DFT results

the IrPt3 (110) surface [No. 123] (5.9 Å film) was studied in PET-OMat-S (machine-learned potential), where its surface energy per unit area equals 2.1 J/m2.
PtNi2 [No. 139] was studied in GGA-PBE, where its net magnetization equals 0.6 μB/atom.
Nitrogen incorporated on the oxygen sublattice (NO) (site 1 of 3) in ordered Ge0.25Si0.75O2 [No. 12] (1 in 24) was studied in LDA, where its total spin moment per cell equals 1 Bohr magnetons and its maximum spin magnetic moment on a single atom equals 0.810 Bohr magnetons.
Aluminum incorporated on the magnesium sublattice (AlMg) (site 2 of 3) in Mg6ZnS7 [No. 166] (5.56% Al) was studied in B3LYP, where its calculated HOMO-LUMO energy gap ΔEHL equals 0.000 eV.
LaMnSi2 [No. 63] was studied in r²SCAN+rVV10, where its near-Fermi-level density of states (DOS, window half-width ≈ 0.2 eV) equals 0.291 states/eV per atom, its spin polarization ratio near the Fermi energy equals -7.84 % and its maximum spin magnetic moment on a single atom equals 2.134 Bohr magnetons. Experimentally, it has an ordered moment of 2.07 μB (for Mn, 2 K, neutron powder diffraction).
Within EAM (force field), the (100) surface of TaWMo [Fmm2] (6.3 Å film) is found to have a surface energy per unit area of 2.6 J/m2.
A neutral zinc antisite on the silicon site (ZnSi) in ZnSiO3 [No. 12] (30-atom cell) was studied in GGA-PBE (remark: doubtful: the moment doesn't fit the electron count, so bands are partly filled on this k-mesh), where its calculated largest Eg near the Fermi energy equals 2.993 eV and its calculated HOMO-LUMO energy gap ΔEHL equals 0.000 eV.
Within r²SCAN, CoNiCu [No. 107] is found to have a near-Fermi-level density of states (DOS, window half-width ≈ 0.2 eV) of 0.679 states/eV per atom, an average Fermi velocity of 3.940 10⁵ m/s, a spin polarization ratio near the Fermi energy of -61.16 % and a maximum spin magnetic moment on a single atom of 1.960 Bohr magnetons.
Within RPBE, the ordered Cd0.5Zn0.5O (11-20) surface [No. 156] (6.9 Å film) is found to have an electron affinity χ of 4.7 eV.
rhombohedral perovskite LaCuO3 was studied in GGA-PBEsol, where its a-axis length equals 5.477 Å, its c lattice constant equals 13.05 Å, its crystallographic density Dx equals 7.360 g/cm3, its average nearest-neighbor distance ⟨dNN⟩ equals 2.042 Å and its min. internuclear distance equals 1.941 Å. Measurements on LaCuO3 (R-3c) find a = 5.499, c = 13.217 Å (trigonal).
the YSc4N5 (110) surface [No. 12] (9.1 Å film) was studied in GGA-PBEsol, where its surface energy per unit area equals 2.6 J/m2.
Within GGA-PBEsol, MnFeCoPd3Ni6 [No. 6] is found to have a crystallographic density Dx of 9.827 g/cm3, an average nearest-neighbor distance ⟨dNN⟩ of 2.480 Å, an a-axis length of 5.137 Å, a b-axis lattice constant of 3.605 Å, a c lattice constant of 8.092 Å and an interaxial angle β in the conventional cell of 108.5 deg.
Within PBE+D3(BJ), a sheet of Ta2SnSe6 [No. 12] (2 layers) is found to have a cleavage energy Ecl of 0.5 J/m2.
Within vdW-DF, YSc2AlN4 [No. 160] is found to have a calculated energy band gap of 0.3 eV.
Within LDA, TaMo3S8 [No. 25] is found to have a near-Fermi-level density of states (DOS, window half-width ≈ 0.4 eV) of 0.226 states/eV per atom.
Within rSCAN, Sb3As5O12 [No. 1] (remark: doubtful: it includes the strain energy of another functional's geometry) is found to have a formation enthalpy of -1.4 eV/atom.